Simulation summary

1. Fe2Al (space group Pnma): r2SCAN J_s 1.53 T, spin polarization P at the Fermi energy -32 %
2. CoTe2O5 (space group Pbcn): r2SCAN+U 11 component of the elastic stiffness tensor in Voigt notation 114 GPa, 12 component of the elastic stiffness tensor in Voigt notation 35.9 GPa, 13 component of the elastic stiffness tensor in Voigt notation 61.5 GPa, 22 component of the elastic stiffness tensor in Voigt notation 118 GPa, 23 component of the elastic stiffness tensor in Voigt notation 45.8 GPa, 33 component of the elastic stiffness tensor in Voigt notation 101 GPa
3. Ni2ScAsO6 (space group R3): r2SCAN+U VB effective density of states at 300 K 8.7e+20 cm⁻³, spacing between the uppermost valence band and the next one of like spin 0.00 eV, absolute energy difference between the majority- and minority-spin VBMs 0.09 eV
4. monoclinic molybdenum ditelluride: r2SCAN+rVV10 shear elastic modulus 17.7 GPa, elastic modulus 46.2 GPa, Poisson ratio 0.31, theoretical density 7.46 g cm⁻³, bulk modulus 27.9 GPa, universal elastic anisotropy index 17; vs measured: density = 7.67 g/cm³ (β, monoclinic), bulk modulus = 24 GPa (1T' monoclinic, high-pressure XRD equation of state)
5. TiTaPd6 (space group P4/mmm): r2SCAN Ta quadrupolar coupling constant C_Q (absolute value) 175 MHz, highest nuclear quadrupole resonance frequency of tantalum 37.4 MHz
6. Fe2RhPt (space group P4/mmm): r2SCAN bulk modulus B 215 GPa
7. Ba2Mn(BO3)2 (space group R-3m): HSE06 maximum absolute site-projected moment within Mn spheres 4.30 Bohr magnetons
8. AlTaCl8 (space group Cmcm): r2SCAN+rVV10 energy above the ground-state hull 23 meV atom⁻¹, cohesive energy E_c 3.97 eV atom⁻¹, theoretical density 3.05 g cm⁻³, formation energy with SOC -1.710 eV atom⁻¹
9. Bi4Nb2O11 (space group P-1): r2SCAN 6s orbital population per Bi atom (occupied states) 1.8, Bi 6s-band center vs. VBM (occupied states) -8.14 eV, 6p orbital population per Bi atom (occupied states) 1.3, Bi 6p-band center vs. VBM (occupied states) -3.69 eV, 4d orbital population per Nb atom (occupied states) 2.5, Nb 4d-band center vs. VBM (occupied states) -3.92 eV
10. Sm2Pd2In (space group P4/mbm): r2SCAN CIELAB lightness L* 74, a* (CIELAB colour) 2, CIELAB b* (+ yellow, − blue) -1, CIELAB chroma C* 2
11. Sr2As3 (space group Pnna): HSE06 calculated bandgap energy 0.00 eV
12. SrLa2Mn2O7 (space group I4/mmm): r2SCAN+U 2p orbital population per O atom (occupied states) 5.0, occupied O 2p band centre relative to E_F -4.24 eV
13. AlRuO4 (space group P21/c): r2SCAN 3p orbital population per Al atom (occupied states) 0.6, Al 3p-band center vs. VBM (occupied states) -4.84 eV, 4d orbital population per Ru atom (occupied states) 5.6, Ru 4d-band center vs. VBM (occupied states) -4.41 eV, 2p orbital population per O atom (occupied states) 4.9, O 2p-band center vs. VBM (occupied states) -3.67 eV
14. Pd3Ag2Sn (space group Cmmm): r2SCAN bulk resistivity times mean free path along the axis where the product is largest 20.4 ×10⁻¹⁶ Ω m²
15. K2CaNpTe4 (space group P2/m): r2SCAN+rVV10 mean atoms-in-molecules (AIM) charge on K 0.79 e, mean atoms-in-molecules (AIM) charge on Ca 1.47 e, mean atoms-in-molecules (AIM) charge on Np 1.75 e, mean atoms-in-molecules (AIM) charge on Te -1.20 e
16. C16H20Cl2NiO10 (space group P-1): r2SCAN+rVV10 Cl quadrupolar coupling constant C_Q (absolute value) 70.0 MHz, highest nuclear quadrupole resonance frequency of chlorine 35.0 MHz